With HSE, we obtain for CaIr2Pb7 (space group I4/mmm, #139) a lowest optical phonon at the zone centre (negative if imaginary) of 29.47 cm⁻¹. With revTPSS, we obtain for Pd5InSb (space group P4/mmm, #123) a calculated band gap of 0.00 eV. With PBEsol+D3(BJ), we obtain for Sr6CSeCl6 (space group P4/mmm, #123) (lattice fixed to that of Sr6CTeCl6) a calculated band gap of 0.00 eV. With HSE, we obtain for TiMnO3 (space group R3c) a calculated band gap of 3.13 eV. Calculations on BaNaSeF (space group P4/nmm) with GGA-PBEsol yield a calculated band gap of 2.78 eV. With GGA-PBEsol, we obtain for In4AlP2Sb3 (space group Imm2, #44) a formation energy of -0.10 eV per atom. With HSE, we obtain for Ga4Al2AsSb5 (space group C2) (-1% biaxial strain in the (001) plane) a volume of 27.6 Å³ per atom. With HSE, we obtain for SnGeBi4Se8 (space group R3m, #160) a calculated band gap of 0.76 eV. With PBEsol+DMFT, we obtain for Sr2PtNiO6 (space group R-3, #148) a largest lasting moment of a d shell in the paramagnet of 0.255 μB and a largest instantaneous moment of a d shell of 1.284 μB. With PET-OMat-S (machine-learned potential), we obtain for Ca2Cu3AlSn4 (space group P-4m2) a volume of 22.1 Å³ per atom. With GGA-PBEsol, we obtain for AgCd2AlTe4 (space group I-42m) a lattice constant a of 6.389 Å, a lattice constant c of 12.56 Å, a density of 5.637 g/cm³ and a mean distance to the nearest neighbour of 2.694 Å. With HSE06+D3, we obtain for trigonal Se (space group P3121) (+4.5% shear strain between [11-20] and [0001]) a calculated smallest direct gap of 2.349 eV, a hole mass (harmonic mean over directions) of 0.459 m_e, a median energy of the optical transitions of 4.973 eV, an energy relative to the unstrained cell of 2.276 meV/atom and a shear stress of 0.549 GPa. Experiment gives unstrained Se (P3221) a smallest direct gap of 1.95 eV (at an unstated temperature). Experiment gives unstrained Se (trigonal, P3121) a hole mass of 1.4 m_e (density-of-states). With PET-OMat-S (machine-learned potential), we obtain for Ga3PBiSb (space group P3m1, #156) (remark: without LO-TO splitting) a highest zone-center phonon of 314 cm⁻¹. Calculations on Au2AgIn (space group I4/mmm, #139) with GGA-PBEsol yield a volume of 17.8 Å³ per atom. With HSE, we obtain for FePt3Cu2 (space group P4/mmm) a density of states within about 0.2 eV of the Fermi level of 0.152 states/eV per atom, a spin polarisation near the Fermi level of 4.78 % and a largest spin moment on one atom of 3.765 μB. With r²SCAN, we obtain for HfScRu (space group Pmmm) (+0.75% uniaxial strain along [010]) a volume of 18.8 Å³ per atom.